| compound | symmetry | system | method | remark | result | experimental value |
|---|---|---|---|---|---|---|
| Ba$_2$GaNbO$_6$ | P4/mmm | uniaxial strain ε = -2.4% along [100] | evGW0@PBEsol | - | calculated smallest direct gap 3.153 eV | - |
| Ru$_5$Ge | Cmmm | - | PBEsol | - | energy of formation 0.07 eV per atom | - |
| La$_2$AgGa | Fm-3m | in the La$_2$AgSi lattice | optB86b-vdW | - | density of states within about 0.2 eV of the Fermi level 1.090 states/eV per atom; mean Fermi velocity 2.851 10⁵ m/s | - |
| Au$_3$Cu | I4/mmm | - | PBEsol | - | density of states within about 0.2 eV of the Fermi level 0.269 states/eV per atom; mean Fermi velocity 11.39 10⁵ m/s; shear modulus (Hill average) 23.31 GPa; Young's modulus (Hill average) 66.91 GPa; energy relative to the Pm-3m structure 5.54 meV/atom; Poisson's ratio (Hill average) 0.435 | - |
| Au4Si3Sb | I4/mmm | - | r2SCAN | - | volume 19.2 Å³ per atom | - |
| Ca2MgNi4Al3 | P-4m2 | +0.8% uniaxial strain along [001] | PET-OMAD-S (machine-learned potential) | - | volume 16.9 Å³ per atom | - |
| Ga$_6$AlPSb$_6$ | Imm2 | - | PET-OMat-S (machine-learned potential) | - | volume 28.5 Å³ per atom | - |
| ZrNbF6 | Fm-3m | - | SevenNet-0 (machine-learned potential) | without LO-TO splitting | top optical phonon 486 cm⁻¹ | - |
| Nb$_3$Mo$_2$Cu | Cmmm | - | r2SCAN | - | volume 16.3 Å³ per atom | - |
| EuPd5 | F-43m | - | r2SCAN | - | net moment 1.11 μB per atom | - |
| HfNb$_2$Si$_3$Ge$_3$ | C2 | - | r2SCAN | - | mean distance from the Hf site to its 10 nearest neighbours 2.789 Å | - |
| Ir$_7$Sn | Fm-3m | - | PET-OMat-S (machine-learned potential) | - | energy of formation 0.02 eV per atom | - |
| Ga2SSe2 | Cc | - | r2SCAN | without LO-TO splitting | top optical phonon 391 cm⁻¹ | - |
| Ta$_7$Nb | Pmmm | - | MS-B86bl | - | density of states within about 0.2 eV of the Fermi level 1.370 states/eV per atom | - |
| AlGa3Te6 | R-3 | - | PBEsol | - | density of states within about 0.2 eV of the Fermi level 0.397 states/eV per atom | - |
| Ba$_2$Sr$_2$Se$_3$Te | Pmmm | biaxially strained by +1% in the (001) plane | sX-LDA | - | calculated smallest direct gap 2.254 eV | - |
| Ag$_5$Li$_3$ | P4/mmm | under an applied pressure of 3 GPa | WC | - | volume 16.1 Å³ per atom | - |
| BaLaMn2S5 | P4/mmm | at 2 GPa | PET-OMat-S (machine-learned potential) | - | volume 22.1 Å³ per atom | - |
| MnV$_2$S$_2$Se$_2$ | C2/m | moments aligned in the same direction | HSE12s | - | net moment 0.71 μB per atom | - |
| Bi$_2$Te$_3$ | R-3m | - | PET-OMAD-S (machine-learned potential) | - | volume 32.3 Å³ per atom | volume = 33.87 Å³/atom (diffraction) |
| Zr$_6$GeSi | P-6m2 | - | PET-OMAD-S (machine-learned potential) | - | elastic constant C11 91.98 GPa; elastic constant C12 175.7 GPa; elastic constant C13 66.74 GPa; elastic constant C33 192.9 GPa; elastic constant C44 47.39 GPa | - |
| AuAgSn$_4$ | C2/m | - | PET-OMat-S (machine-learned potential) | - | energy of formation -0.05 eV per atom | - |
| Rb$_2$MnBr$_4$ | Fmmm | [001] axis strained by +2%, remaining dimensions unchanged | r2SCAN | doubtful | mean electron mass 4.49 electron masses | - |
| Fe3Co3Ni | I4mm | -2.4% biaxial strain in the (110) plane | PBEsol+DMFT | - | calculated band gap 0.00 eV | - |
| Nb2IrCo | R-3m | - | vdW-DF | - | density of states within about 0.4 eV of the Fermi level 1.492 states/eV per atom; largest spin moment on one atom 1.156 μB | - |
| ZrSc5AlAs2 | Amm2 | - | PET-MAD-S 1.6 (machine-learned potential) | - | shear modulus (Hill average) 39.91 GPa; Young's modulus (Hill average) 102.2 GPa; Poisson's ratio (Hill average) 0.280; longitudinal speed of sound in a polycrystal 5.439 km/s; transverse speed of sound in a polycrystal 3.005 km/s; elastic Debye temperature 363.8 K | - |
| TaPt$_6$Sn | P4/mmm | - | MACE-MPA-0 (machine-learned potential) | - | shear modulus (Hill average) 57.62 GPa; Young's modulus (Hill average) 158.5 GPa; elastic constant C11 300.2 GPa; elastic constant C12 178.7 GPa; elastic constant C13 170.6 GPa; elastic constant C33 275.7 GPa | - |
| Cd$_4$HgSTe$_4$ | Cm | - | GLLB-SC | - | calculated band gap 0.79 eV | - |
| Sn$_5$S$_2$Se$_2$Te | R3m | - | r2SCAN | doubtful: the gap is so narrow that the bands may be inverted | hole mass (harmonic mean over directions) 0.226 m_e | - |
| C$_2$H$_6$Cl$_2$SO | P2$_1$ | under an applied pressure of 6 GPa | HSE06+BSE | - | binding energy of the lowest direct exciton 1.748 eV; energy of the lowest bright exciton 2.955 eV | - |
| MnCoPd2Ni2 | P2/m | - | r2SCAN | - | net moment 1.30 μB per atom | - |
| BTe | Fmm2 | [010], [100] shear strain component = +1.12% | GLLB-SC | doubtful | hole mass (harmonic mean over directions) 0.291 m_e | - |